{"compound": "monoclinic Gd2O3", "space_group": "C2/m", "method": "r2SCAN", "remark": "the magnetic order is undecided", "maximum local moment m_max [μB]": 6.85, "saturation magnetization [T]": 0.00, "ferromagnetic stabilization energy relative to the lowest competing magnetic order [meV per magnetic atom]": -4}
{"compound": "CrNiP (chromium nickel phosphide)", "space_group": "Pnma", "method": "r2SCAN", "maximum local moment m_max [μB]": 2.83, "saturation magnetization [T]": 0.99, "abs(P(EF)) [%]": 75, "ferromagnetic stabilization energy relative to the lowest competing magnetic order [meV per magnetic atom]": 69, "experiment": "saturation moment per atom 0.272 μB (polycrystal, 4.2 K, SQUID magnetometry)"}
{"compound": "Er2Ru2Tl intermetallic", "space_group": "Cmmm", "method": "r2SCAN", "remark": "4f moments left out; the magnetic order is undecided", "maximum local moment m_max [μB]": 0.39, "saturation magnetization [T]": 0.09, "abs(P(EF)) [%]": 24, "ferromagnetic stabilization energy relative to the lowest competing magnetic order [meV per magnetic atom]": 0.0}
{"compound": "CeCoC2 (cerium cobalt carbide)", "space_group": "Amm2", "method": "r2SCAN", "maximum local moment m_max [μB]": 0.58, "saturation magnetization [T]": 0.00, "abs(P(EF)) [%]": 0.0, "ferromagnetic stabilization energy relative to the lowest competing magnetic order [meV per magnetic atom]": -10}
{"compound": "U2N2BrCl", "space_group": "P4mm", "method": "r2SCAN", "remark": "the magnetic order is undecided", "maximum local moment m_max [μB]": 1.72, "saturation magnetization [T]": 0.40, "abs(P(EF)) [%]": 100}
{"compound": "V4ZnGe3 (vanadium zinc germanide)", "space_group": "I4/mcm", "method": "r2SCAN", "maximum local moment m_max [μB]": 1.51, "saturation magnetization [T]": 0.00, "abs(P(EF)) [%]": 0.0, "ferromagnetic stabilization energy relative to the lowest competing magnetic order [meV per magnetic atom]": -88}
{"compound": "CaAcNi4 intermetallic", "space_group": "P6/mmm", "method": "r2SCAN", "remark": "the magnetic order is undecided", "maximum local moment m_max [μB]": 0.21, "saturation magnetization [T]": 0.00, "abs(P(EF)) [%]": 0.0, "ferromagnetic stabilization energy relative to the lowest competing magnetic order [meV per magnetic atom]": -1}
{"compound": "PuNi intermetallic", "space_group": "Cmcm", "method": "r2SCAN", "maximum local moment m_max [μB]": 4.84, "saturation magnetization [T]": 1.65, "abs(P(EF)) [%]": 71}
{"compound": "YTiSi", "space_group": "P4/nmm", "method": "r2SCAN", "maximum local moment m_max [μB]": 0.69, "saturation magnetization [T]": 0.08, "abs(P(EF)) [%]": 31, "ferromagnetic stabilization energy relative to the lowest competing magnetic order [meV per magnetic atom]": 37}
{"compound": "GdMnSi (gadolinium manganese silicide)", "space_group": "P4/nmm", "method": "r2SCAN", "remark": "the magnetic order is undecided", "maximum local moment m_max [μB]": 7.30, "saturation magnetization [T]": 1.55, "abs(P(EF)) [%]": 11, "ferromagnetic stabilization energy relative to the lowest competing magnetic order [meV per magnetic atom]": -122, "experiment": "saturation moment per atom 1.7 μB (PbFCl type, 77 K, magnetisation)"}
{"compound": "AlFe2B2 MAB phase", "method": "r2SCAN", "maximum local moment m_max [μB]": 1.56, "saturation magnetization [T]": 0.77, "abs(P(EF)) [%]": 77, "ferromagnetic stabilization energy relative to the lowest competing magnetic order [meV per magnetic atom]": 15, "experiment": "ordered moment 1.22 μB (for Fe, 5 K, SQUID saturation magnetization per Fe atom), saturation moment per atom 0.48 μB (2 K, saturation magnetisation)"}
{"compound": "Sr2MnRhSi2", "space_group": "P-4m2", "method": "r2SCAN", "maximum local moment m_max [μB]": 3.02, "saturation magnetization [T]": 0.22, "abs(P(EF)) [%]": 21, "ferromagnetic stabilization energy relative to the lowest competing magnetic order [meV per magnetic atom]": 8.3}